HSE06 predicts that Ga₄GeS₄ [Pa3̄] has a frequency of the highest optical mode at Γ calculated with the HSE06 hybrid functional, neglecting LO–TO splitting of 375 cm-1, a dS/dΩ of the strongest Raman line within 150–450 cm⁻¹ (HSE06) of 1012.4 10⁻⁹ per cm and steradian, a total Raman dS/dΩ (HSE06, non-LO modes, 150–450 cm⁻¹) of 2845.4 10⁻⁹ per cm and steradian, an area of the dominant Raman band in the 150–450 cm⁻¹ window normalised to the whole-spectrum area, from the HSE06 hybrid functional of 18 % and a position of the strongest Raman peak between 150 and 450 cm⁻¹ (HSE06) of 184 cm-1.

HSE06 gives CsCu3TiSe4 [P21/m] a frequency of the highest optical mode at Γ calculated with the HSE06 hybrid functional, neglecting LO–TO splitting of 379 cm-1, a dS/dΩ of the strongest Raman line within 150–450 cm⁻¹ (HSE06) of 1177.2 10⁻⁹ per cm and steradian, a total Raman dS/dΩ (HSE06, non-LO modes, 150–450 cm⁻¹) of 2137.5 10⁻⁹ per cm and steradian, an area of the dominant Raman band in the 150–450 cm⁻¹ window normalised to the whole-spectrum area, from the HSE06 hybrid functional of 30 % and a position of the strongest Raman peak between 150 and 450 cm⁻¹ (HSE06) of 221 cm-1.

HSE06 predicts that Na₆MnCl₈ [Fm3̄m] has a frequency of the highest optical mode at Γ calculated with the HSE06 hybrid functional, neglecting LO–TO splitting of 221 cm-1, a HSE06 integrated intensity of the strongest infrared band of 1602 km/mol per formula unit, a volume-normalized sum of all IR mode intensities calculated with HSE06 of 5.49 km/mol per Å³, a HSE06 intensity of the strongest IR band as a share of the total IR intensity of 82 % and a HSE06 frequency of the most intense IR mode of 162 cm-1. Experiment gives Na6MnCl8 (Fm-3m) a highest zone-centre phonon of 208 cm⁻¹ (powder, Raman).

HSE06 predicts that CuZn₂AlSe₄ [I4̄2m] has a frequency of the highest optical mode at Γ calculated with the HSE06 hybrid functional, neglecting LO–TO splitting of 354 cm-1, a dS/dΩ of the strongest Raman line within 150–450 cm⁻¹ (HSE06) of 497.2 10⁻⁹ per cm and steradian, a total Raman dS/dΩ (HSE06, non-LO modes, 150–450 cm⁻¹) of 807.4 10⁻⁹ per cm and steradian, an area of the dominant Raman band in the 150–450 cm⁻¹ window normalised to the whole-spectrum area, from the HSE06 hybrid functional of 59 % and a position of the strongest Raman peak between 150 and 450 cm⁻¹ (HSE06) of 175 cm-1.

HSE06 gives MgCrF₆ [R3̄] (remark: relaxed again to a volume 8% larger than its try's) a frequency of the highest optical mode at Γ calculated with the HSE06 hybrid functional, neglecting LO–TO splitting of 680 cm-1, a HSE06 integrated intensity of the strongest infrared band of 1396 km/mol per formula unit, a volume-normalized sum of all IR mode intensities calculated with HSE06 of 32.55 km/mol per Å³, a HSE06 intensity of the strongest IR band as a share of the total IR intensity of 41 % and a HSE06 frequency of the most intense IR mode of 601 cm-1.

HSE06 gives CuMg₇O₈ [P4/mmm] a frequency of the highest optical mode at Γ calculated with the HSE06 hybrid functional, neglecting LO–TO splitting of 617 cm-1, a HSE06 integrated intensity of the strongest infrared band of 2846 km/mol per formula unit, a volume-normalized sum of all IR mode intensities calculated with HSE06 of 65.71 km/mol per Å³ and a HSE06 intensity of the strongest IR band as a share of the total IR intensity of 29 %.

HSE06 predicts that Sr₂CuO₂Br [R3̄m] has a frequency of the highest optical mode at Γ calculated with the HSE06 hybrid functional, neglecting LO–TO splitting of 636 cm-1, a HSE06 Raman efficiency of the most intense line above 50 cm⁻¹ of 54.7 10⁻⁹ per cm and steradian, a total Raman scattering efficiency above 50 cm⁻¹ (HSE06, LO modes excluded) of 67.9 10⁻⁹ per cm and steradian, a fraction of the total integrated Raman intensity in the strongest peak (HSE06) of 81 % and a dominant Raman peak frequency from the HSE06 hybrid functional of 306 cm-1.

HSE06 predicts that Cs₂SmF₅ [Pnma] has a frequency of the highest optical mode at Γ calculated with the HSE06 hybrid functional, neglecting LO–TO splitting of 425 cm-1, a HSE06 Raman efficiency of the most intense line above 50 cm⁻¹ of 6.1 10⁻⁹ per cm and steradian, a total Raman scattering efficiency above 50 cm⁻¹ (HSE06, LO modes excluded) of 37.5 10⁻⁹ per cm and steradian, a fraction of the total integrated Raman intensity in the strongest peak (HSE06) of 16 % and a dominant Raman peak frequency from the HSE06 hybrid functional of 406 cm-1.